{"compound": "Ni₃Si₂", "space_group": "Pnma", "method": "r2SCAN meta-GGA", "heat of formation [eV per atom]": -0.5, "experiment": "Ni3Si2 (Cmc21): formation enthalpy -228 kJ/mol (thermochemical value of Oelsen and Samson-Himmelstjerna)"}
{"compound": "potassium tetrafluoroberyllate (K₂BeF₄)", "space_group": "Pnma", "method": "r2SCAN meta-GGA", "weighted surface energy of the Wulff shape [J m-2]": 0.36, "area fraction of the dominant facet family in the Wulff shape [%]": 23, "flatness of the equilibrium crystal shape": 1.08, "elongation of the equilibrium morphology": 1.01, "Wadell sphericity of the Wulff polyhedron": 0.94, "formation energy of a 5 nm nanoparticle [eV per atom]": -3.281}
{"compound": "PdSn4", "space_group": "P3121", "method": "r2SCAN meta-GGA", "calculated bandgap [eV]": 0.0}
{"compound": "MoCuCa₂O₆", "space_group": "P1̄", "method": "r2SCAN+U", "maximum atomic magnetic moment μ_max [Bohr magnetons]": 0.65, "magnetisation μ_0M [T]": 0.00, "lowest energy among non-FM spin configurations, referenced to FM [meV per magnetic atom]": -20.8}
{"compound": "Ta₄Cu₃O₁₂", "space_group": "Im3̄", "method": "r2SCAN+U", "remark": "the magnetic order is undecided", "net spin moment [μ_B/atom]": 0.1}
{"compound": "tantalum nitride (TaN)", "space_group": "Amm2", "method": "r2SCAN meta-GGA", "net spin moment [μ_B/atom]": 0.0}
{"compound": "La2Hf3Nb2N7", "space_group": "Pm", "method": "r2SCAN meta-GGA", "shear modulus G [GPa]": 137, "modulus of elasticity [GPa]": 341}
{"compound": "nickel ferrite (NiFe₂O₄)", "space_group": "P4₁22", "method": "r2SCAN meta-GGA", "net spin moment [μ_B/atom]": 0.3, "experiment": "NiFe2O4 (inverse spinel, Fd-3m): saturation moment per atom 0.329 μB (0 K)"}